Compound  Space group  System  Method  Remark  Result  experimental value
tetragonal Mn2CoAl  P4mm  -  SevenNet-l3i5 (machine-learned potential)  -  bulk elastic modulus 186 GPa  -
β1-Cu3Al  Fm-3m  Hf substituting for Al, 1 in 8  GGA-PBEsol  -  substitutional energy 1.03 eV  -
tetragonal Ti2VCN2  I4mm  oxygen dopant on a carbon site, 1/5 substitution  r²SCAN  -  substitutional energy -4.10 eV  -
orthorhombic Sr2HfTe4  Pbam  -  GGA-PBEsol  -  polycrystalline shear modulus in the Voigt-Reuss-Hill approximation 18.54 GPa; E_VRH 47.64 GPa; Poisson's ratio (Hill) 0.285; polycrystalline longitudinal sound velocity 3.181 km/s; transverse elastic wave velocity in the polycrystal 1.745 km/s  -
tetragonal HfFe4Ge6 (001)  I-42m  d_slab = 4.3 Å  PBEsol+SOC  doubtful: it includes the strain energy of another functional's geometry  surface energy per unit area 1.85 J/m^2  -
rhombohedral Cu2Sb3 (10-11)  R-3c  d_slab = 14.0 Å  HSE  -  density of electronic states g(E) within roughly 0.2 eV on either side of the Fermi level 0.340 states/eV per atom  -
W4CoCuAl10  P4/mmm  -  EAM (force field)  -  second-order elastic constant C44 46.35 GPa; Poisson's ratio (Hill) 0.391  -
Cu2CdSiS4  I-42m  (100) surface, 10.8 Å film  r2SCAN+SOC  -  ionization potential 5.98 eV  -
cubic PdGa (001)  P213  d_slab = 14.6 Å  r²SCAN  -  density of electronic states g(E) within roughly 0.2 eV on either side of the Fermi level 0.261 states/eV per atom  -
orthorhombic Ga2MnWO8 (100)  Cmmm  d_slab = 9.5 Å  r2SCAN+rVV10  -  highest spin magnetic moment among all atomic sites 3.504 μB  -
In3B2PAs4  Imm2  -  GGA-PBEsol  -  density of electronic states g(E) within roughly 0.2 eV on either side of the Fermi level 0.083 states/eV per atom; polycrystalline shear modulus in the Voigt-Reuss-Hill approximation 33.77 GPa; E_VRH 88.47 GPa; Poisson's ratio (Hill) 0.310; HV (empirical estimate) 5.100 GPa; polycrystalline longitudinal sound velocity 4.719 km/s  -
monoclinic Ge2STe (110)  P21/m  d_slab = 9.9 Å  GGA-PBEsol  -  ionization potential 4.82 eV  -
orthorhombic Ga2GeO5  Pnnm  boron dopant on a gallium site (5-fold site), 1/8 substitution  GGA-PBEsol  -  substitutional energy 0.37 eV  -
TiAu2Al  P4/mmm  (110) surface, 6.5 Å film  PBEsol+SOC  doubtful  density of electronic states g(E) within roughly 0.2 eV on either side of the Fermi level 0.839 states/eV per atom  -
monoclinic W6Ag  C2/m  -  PET-OMat-S (machine-learned potential)  -  polycrystalline shear modulus in the Voigt-Reuss-Hill approximation 96.37 GPa; E_VRH 257.5 GPa; Poisson's ratio (Hill) 0.336; polycrystalline longitudinal sound velocity 4.710 km/s; transverse elastic wave velocity in the polycrystal 2.340 km/s; elastic-constant Debye temperature TD 308.2 K  -
orthorhombic YLuO3  Pnma  -  r²SCAN  doubtful: it includes the strain energy of another functional's geometry  formation enthalpy -3.84 eV per atom  -
TiVWMn  F-43m  Cr substituting for Mn, 1 in 8  AM05  -  density of electronic states g(E) within roughly 0.4 eV on either side of the Fermi level 1.139 states/eV per atom  -
tetragonal Ti3Ni2 (110)  P4/mmm  d_slab = 8.4 Å  r²SCAN  -  mean nearest-neighbour distance 2.462 Å; geometric slab thickness excluding atomic radii 6.996 Å; closest atom–atom distance 2.370 Å  -
Mo9Pt2Ag  P2/m  Nb substituting for Mo (site 2 of 4), 1 in 18  r2SCAN+rVV10+SOC  doubtful: it includes the strain energy of another functional's geometry  substitutional energy -0.33 eV  -
CaZnGe  P63/mmc  -  HSE  -  density of electronic states g(E) within roughly 0.4 eV on either side of the Fermi level 0.183 states/eV per atom  -
tetragonal SnGe2 (001)  I41/amd  H-terminated 18.0 Å slab  r2SCAN+D3(BJ)+SOC  -  ionization potential 4.36 eV  -
hexagonal LaRhGa (10-10)  P-62m  d_slab = 6.1 Å  MS-PBEl  -  calculated energy band gap 0.00 eV  -
monoclinic Ba2AgSn2  C2/m  -  PET-OMat-S (machine-learned potential)  -  average volume per atom 34.7 Å³ per atom  -
triclinic Zn3CdHg2S6  P1  -  HSE  -  elastic-constant Debye temperature TD 251.4 K  -
tetragonal Mn4Co3Ni (110)  P4/mmm  d_slab = 10.0 Å  GGA-PBEsol  -  surface energy per unit area 2.62 J/m^2  -
orthorhombic Sr5Pb3F  Fmmm  antimony dopant on a lead site (9-fold site), 1/12 substitution  r2SCAN+SOC  doubtful: it includes the strain energy of another functional's geometry  substitutional energy -1.19 eV  -
monoclinic Ca3Y3P3Te2S  Cm  -  MACE-MPA-0 (machine-learned potential)  -  polycrystalline shear modulus in the Voigt-Reuss-Hill approximation 38.20 GPa; E_VRH 92.86 GPa; ω_max(Γ) of the simulation cell 255.2 cm-1; energy of mixing ΔE_mix (reference states: CaYPTe and CaYPS, both in space group R3m) 22.62 meV atom⁻¹; Poisson's ratio (Hill) 0.215; polycrystalline longitudinal sound velocity 5.086 km/s  -
orthorhombic La2NiSb (010)  Pnma  d_slab = 4.5 Å  r²SCAN  -  density of electronic states g(E) within roughly 0.2 eV on either side of the Fermi level 1.123 states/eV per atom  -
M'-type LuTaO4  -  niobium dopant on a lutetium site, 1/4 substitution  r²SCAN  -  cell spin magnetic moment 2 μB; highest spin magnetic moment among all atomic sites 1.398 μB  -
AuBiO2  -  (001) slab, thickness: approx. 12 Å, indexing: ordered cell  HISS  -  calculated energy band gap 2.56 eV  -
K2HgSnSe4  I-42m  -  HSE  -  average volume per atom 29.6 Å³ per atom  volume = 28.27 Å³/atom (diffraction)
Sc2Al3Ge2  C2/m  -  r2SCAN+SOC  doubtful: it includes the strain energy of another functional's geometry  formation enthalpy -0.53 eV per atom  -